Simulation summary

When tetragonal InSi₅ (space group P4/mmm, no. 123) is calculated with BEEF-vdW, the E_f is 0.5 eV/atom. When rhombohedral CaC₆ is calculated with DFT-LDA, the electronic DOS in a window of about ±0.2 eV centered on the Fermi energy is 0.201 states/eV per atom. We ran vdW-DF3-opt1 on trigonal TlSiS₃ (space group P3̄1m, no. 162) (biaxially strained by +1% in the (0001) plane) and found that its E_strain is 1.507 meV atom⁻¹ and its avg. in-plane stress (+ = tension) is 1.156 GPa. When trigonal Zr₂CN₄ (space group P3̄m1, no. 164) is calculated with HSE06 hybrid DFT, the CBM effective mass is 0.71 m_e. When monoclinic Cd₂MnICl₅ (space group Cm, no. 8) is calculated with rVV10, the bulk modulus B0 is 21 GPa. We ran HSE06 hybrid DFT on orthorhombic Rb₂Pd₃Se₄ (space group Fmmm, no. 69) (remark: without LO-TO splitting) and found that its ω_max(Γ) is 254 1/cm. When rhombohedral TlScF₆ (space group R3̄, no. 148) is calculated with r2SCAN meta-GGA (remark: doubtful: two programs disagree under PBEsol), the volume is 15 Å3/atom. We ran HSE06 hybrid DFT on triclinic ordered ZnSnAs₀.₅Sb₀.₅Bi (space group P1, no. 1) and found that its mixing enthalpy with respect to C2 Zn₂Sn₂AsSb₃ and C2 Zn₂Sn₂AsBi₃ is -0.313 meV atom⁻¹. When tetragonal HfCu (space group P4/nmm, no. 129) is calculated with HSE06 hybrid DFT, the volume is 17 Å3/atom. We ran rMS-RPBEl on TaCrC (space group P3m1) and found that its E_f is -0.2 eV/atom. When InGa3N4 (space group R3m) (+2.25% shear strain between [1-100] and [11-20]) is calculated with GW (G0W0 from r²SCAN), the calculated minimum direct band gap is 1.583 eV. Measurements on InGa3N4 (alloy, P63mc) find a band gap of 2.55 eV (film, 105 nm, 295 K, optical transmission). When Mg2Pt4Ag2B (space group I4/mmm) is calculated with SCAN, the electronic DOS in a window of about ±0.2 eV centered on the Fermi energy is 0.239 states/eV per atom.